Computed values

Compound & Symmetry & System & Functional & Remark & Result & expt. \\
\hline
Sr$_{2}$CsO$_{6}$I & R-3 & - & DFT (PBEsol) & - & electron effective mass 0.55 mₑ & - \\
BeSe & P-3m1 & - & PBEsol on HSE06 bands + SOC & doubtful & c-axis electron mobility at 300 K 36.79 cm² V⁻¹ s⁻¹ & - \\
Sc$_{3}$GeSe$_{2}$ & Immm & -1.5% uniaxial deformation along [100] & HSE12 & - & volume 20 Å³/atom & - \\
ordered CdS$_{0.25}$Se$_{0.75}$ & P-4m2 & - & hybrid DFT (HSE06) & - & calculated smallest valence-to-conduction band gap at the same k-point 1.623 eV & - \\
Ca$_{3}$GeF$_{2}$ & Cmcm & - & PBE0 & - & lowest Γ-point phonon frequency excluding acoustic modes (imaginary reported as negative) 62.67 cm-1 & - \\
SrYAgSe3 & C2/m & - & optB88-vdW & doubtful: it includes the strain energy of another functional's geometry & formation energy -1.6 eV atom⁻¹ & - \\
Heusler GaCo$_{2}$V & - & - & DFT (LDA) & - & net magnetization 0.5 Bohr magnetons per atom & saturation moment per atom = 0.48 μB \\
Mn$_{2}$W & Fd-3m & - & SevenNet-l3i5 (machine-learned potential) & - & longitudinal wave speed c$_{L}$ in a polycrystal 5.116 km/s; shear sound speed (polycrystalline) 2.613 km/s; θ$_{D}$ from elastic constants 376.5 K & - \\
BiAuSrBa & F-43m & - & DFT (PBEsol) & - & electron effective mass 0.11 mₑ & - \\
Al$_{2}$NiCu$_{2}$Zr$_{3}$Mg & Amm2 & - & DFT (r2SCAN) & - & crystal density 5.909 g/cm^3; mean nearest-neighbour distance 2.559 Å; a 4.093 Å; length of lattice vector b 11.22 Å; c-axis length 6.582 Å; avg. NN distance at the Cu site (9 neighbors) 2.740 Å & - \\
Cu$_{3}$AuPd$_{2}$ & P4/mmm & - & HISS & - & calculated band gap 0.0 eV & - \\
YSbO3 & R3m & at 1.5 GPa & DFT (LDA) & - & lowest Γ-point phonon frequency excluding acoustic modes (imaginary reported as negative) 120.1 cm-1; mean clamped-ion dielectric constant 4.237; long-wavelength refractive index n$_{∞}$ averaged over polarisation directions 2.058; refractive index difference n$_{e}$ − n$_{o}$ -0.081 & - \\